Formula & Symmetry & Functional & Volume [Å³/atom] & observed \\
\hline
BaAs2P & C2/m & DFT (r2SCAN) & 27.2 & - \\
Sn$_{3}$Co$_{2}$Fe & Pmma & DFT (r2SCAN) & 17.5 & - \\
Ni$_{2}$MgSbO$_{6}$ & R3 & r2SCAN+rVV10 & 10.2 & - \\
GaAuSr & Imm2 & DFT (r2SCAN) & 23.9 & - \\
Ru$_{5}$Zr$_{2}$SiB$_{2}$ & P4/mbm & DFT (r2SCAN) & 13.1 & - \\
ZnMg$_{2}$Se$_{2}$S & Cmc2$_{1}$ & DFT (r2SCAN) & 23.9 & - \\
NiSr$_{6}$Na$_{2}$ & Fm$\bar{3}$m & DFT (r2SCAN) & 46.9 & - \\
Ba8Zr3Sb4O24 & Pm-3m & DFT (r2SCAN) & 14.6 & - \\
Hf2N & P42/mnm & DFT (r2SCAN) & 15.3 & - \\
B8 beryllium selenide & - & DFT (r2SCAN) & 14.8 & - \\
Sb$_{10}$Se$_{3}$ & R$\bar{3}$m & r2SCAN+rVV10 & 29.4 & - \\
delta′-dititanium nitride & - & DFT (r2SCAN) & 12.6 & volume 12.58 Å³/atom (diffraction) \\